Simulation summary

r2SCAN predicts that a neutral Sr vacancy in Sr3AgSn2 (Pnma) has a change of the net moment by a vacancy of 0.00 μB.

r²SCAN+rVV10 predicts that Tb₃₂MgPo₃₁ (Pm-3m) has a formation energy of -1.1 eV/atom.

r²SCAN+rVV10 (on a learned potential's structures, which DFT didn't relax again where its forces were small, with any size correction from that potential's own relaxations) predicts that PbGe₂I₆ (R-3) (ion: I, by: vacancy, directions: 1) has a migration barrier for I by vacancies along the easiest path of 0.73 eV.

Experiment gives MgGeO3 (Pbca) an optical gap of 5.68 eV (polycrystal, 295 K, diffuse reflectance). GW (G₀W₀@r²SCAN) gives post-perovskite MgGeO3 (Cmcm) (start: r²SCAN) a calculated band gap of 5.6 eV.

r²SCAN+U predicts that LaCrTeO₆ (P-31c) has a largest atomic moment of 2.43 μB, a magnetisation of 0.00 T and a lead of parallel spins over the best other order of -5 meV per magnetic atom.

r²SCAN+U predicts that NiMnV₄O₁₂ (C2) has a shear modulus of 32 GPa and a Young's modulus of 82 GPa.

r²SCAN+rVV10 gives SrLa₅Te₈ (I-4) a density of 6.56 g/cm³, an energy above competing phases of 1 meV/atom, a cohesive energy of 4.98 eV/atom and a states at Fermi level of 0.60 per eV per atom.

r²SCAN+rVV10 gives ordered Mg₀.₆Hg₀.₄S (I-4m2) a formation energy of -1.1 eV/atom.

HSE06 predicts that In2WO6 (P212121) has a net magnetic moment of 0.0 μB/atom.

HSE06 predicts that LaTaN₃ (P2₁/c) has a calculated least direct gap of 1.54 eV and a calculated band gap with spin-orbit coupling of 1.43 eV.

r2SCAN predicts that a (001)-oriented surface of DyCoSi₂ (Cmcm) (treated as non-magnetic) has a work function of 4.2 eV.

derived from a search for surface states (r²SCAN) predicts that γ-dicalcium silicate has a share of the crystal's semilocal gap that the face keeps of 76 %.